DFT results

| Compound | Space group | System | observed | Theory | Remark | Result |
|---|---|---|---|---|---|---|
| thortveitite-type Mg2As2O7 | C2/m | (1 1 0) surface plane, 15.3-Å-thick slab | - | SevenNet-0 (machine-learned potential) | doubtful: the cells may differ in a second way, such as a distortion that only some of them made, so their differences needn't come from the stated change | surface energy 0.50 J/m^2 |
| ordered W0.5Mo0.5O2 | - | nanosheet | - | DFT (PBE) | - | ionization potential 6.48 eV |
| Cu2Sb-type MnAlGe | P4/nmm | - | volume = 15.15 Å³/atom (diffraction) | DFT (PBEsol) | - | V/N 14.5 Å^3/atom |
| Sn4S4TeSe3 | - | nanosheet | - | SevenNet-l3i5 (machine-learned potential) | - | E_f -0.32 eV per atom |